Calculated properties

crystal  symmetry  system  lab value  method  remark  result
Y2Sc3AlN6  P3m1, No. 156  barium atom occupying an yttrium lattice site (site 2 of 2), dopant: Ba, 16.7%  -  LDA  doubtful  net spin moment of the cell 0.271 μB; largest spin moment on one atom 0.029 μB
TaNbC2  P1, No. 1  molybdenum atom occupying a niobium lattice site (site 2 of 3), on 1 of 6 sublattice sites  -  PBEsol  -  substitution energy 1.42 eV
TaMoS4  Pm  sheet, 1 layer  -  PBE+D3(BJ)  -  density of states within about 0.2 eV of the Fermi level 0.445 states/eV per atom
Ni3Sn2  Pnma  (001) surface, 4.1 Å film  -  PBE  -  calculated band gap 0.00 eV
2H-WS2  P6_3/mmc, No. 194  2D form, 1-layer-thick film  WS2 (P63/mmc): smallest direct gap 1.97 eV (roughly, as the A exciton's energy, at an unstated temperature, by spectroscopic ellipsometry, on exfoliated multilayer flakes)  rev-vdW-DF2  -  calculated smallest direct gap 1.893 eV
dhcp Co  -  (10-10) face, 4.3 Å thin film  Co (phase not stated): mean surface energy 2.282 J/m² (high temperature, printed temperature unit doubtful)  r2SCAN  doubtful: it includes the strain energy of another functional's geometry  surface energy 2.35 J/m²
B32 NaTl  -  (001) face, 17.3 Å thin film  -  PBE  doubtful  density of states within about 0.2 eV of the Fermi level 0.552 states/eV per atom
HfGeSi4N8  R3m  -  -  LDA  -  elastic constant C33 527.9 GPa; elastic constant C44 172.0 GPa; highest zone-centre vibration of the computed cell 934.4 cm⁻¹; energy of mixing from GeSi2N4 and HfSi2N4 in the R3m structure 36.83 meV/atom; Poisson's ratio (Hill average) 0.223; longitudinal speed of sound in a polycrystal 9.142 km/s